Simulation summary

crystal, symmetry, system, functional, result, experiment
Nb, Im-3m, at 16 GPa, EAM (force field), mean atomic volume 16.7 Å³ per atom, Nb (Im-3m) at ambient pressure: volume 17.98 Å³/atom (diffraction)
Ga3AlO6, "R3, rhombohedral", -, HSE06@PBE, calculated min. direct gap 5.233 eV, "Al0.5Ga1.5O3 (alloy, monoclinic beta, C2/m): band gap 5.15 eV (film, XPS energy loss onset)"
YSc2In2N5, "R-3m, rhombohedral", -, PBEsol, hole conductivity effective mass (directional harmonic mean) 0.412 m₀, -
Ta5W2C7, "R-3m, rhombohedral", +1.5% biaxial strain in the (0001) plane, PET-OMat-S (machine-learned potential), E_strained − E_unstrained 7.710 meV/atom; mean biaxial stress (tension positive) 7.496 GPa, -
Li2TaNbO6, "R3, rhombohedral", +2% uniaxial strain along [0001], PBEsol, mean atomic volume 10.6 Å³ per atom, -
Sn3Ge7, "R3m, rhombohedral", -, PBE, DOS near EF (about ±0.2 eV) 0.117 states/eV per atom, -
Rb2CaH4, "I4/mmm, tetragonal", -3% biaxial strain in the (110) plane, rVV10, mean atomic volume 19.7 Å³ per atom, unstrained Rb2CaH4 (I4/mmm): volume 21.43 Å³/atom (diffraction)
NiAl7, "I4/mmm, tetragonal", +1.2% biaxial strain in the (001) plane, MEAM (force field), mean atomic volume 15.3 Å³ per atom, -